DFT results

Experimentally, Ba3NiTa2O9 (P-3m1) has a static permittivity of 23 (ceramic, at 7 GHz). When Ba3NiTa2O9 (barium nickel tantalum oxide) (P-3m1) is calculated with PBE+D3, the static dielectric constant is 28.1.
In the lab, LiCl (Fm-3m) shows a highest zone-centre phonon of 201 cm⁻¹ (film, far-infrared transmission). When rock-salt LiCl is calculated with rVV10 (remark: without LO-TO splitting), the highest zone-center phonon frequency is 188 cm-1.
We ran GGA-PBEsol on spinel ZnGa2O4 (Fd-3m) (remark: the highest polar mode's) and found that its TO phonon at Γ is 542 cm⁻¹.
We ran HSE06+D3 on NH4Cl phase III and found that its elastic constant C33 is 48.8 GPa, its elastic constant C44 is 13.7 GPa and its elastic constant C66 is 13.7 GPa.
We ran GGA-PBE on Na7Co2O6 (sodium cobalt oxide) (C2/c) (remark: in its own antiferromagnetic order) and found that its net magnetic moment is 0.00 μB/atom.
In experiments on Pd2MnSn (Fm-3m), the volume is 16.25 Å³/atom (diffraction). We ran MS2 on Pd2MnSn (Fm-3m) and found that its volume is 16.2 Å³/atom.
When cubic Rb2TeBr6 is calculated with r2SCAN+rVV10, corrected for spin-orbit coupling, the formation energy is -1.18 eV/atom.
In experiments on AgGaSe2 (I-42d), a = 5.985, c = 10.9 Å (chalcopyrite, 298 K). We ran optB88-vdW on chalcopyrite AgGaSe2 (I-42d) and found that its lattice constant a is 6.044 Å and its lattice constant c is 11.206 Å.
When LiYbW2O8 (lithium ytterbium tungsten oxide) (P2/c) is calculated with r2SCAN0, the net magnetic moment is 0.08 μB/atom.
In experiments on ErAu (Pm-3m), the volume is 22.08 Å³/atom (diffraction). We ran r2SCAN0 on ErAu intermetallic (Pm-3m) and found that its volume is 22.1 Å³/atom.
We ran PBE0 on CsBa2SnS4Cl (P21/c) and found that its lattice constant a is 10.017 Å, its lattice constant b is 8.918 Å, its lattice constant c is 12.703 Å and its cell angle β is 91.04 degrees.
As measured, Ni2NbSn (Fm-3m) has a = 6.157 Å (experimental value quoted from Waki et al.). We ran B3LYP on Ni2NbSn intermetallic (Fm-3m) and found that its lattice constant a is 6.215 Å.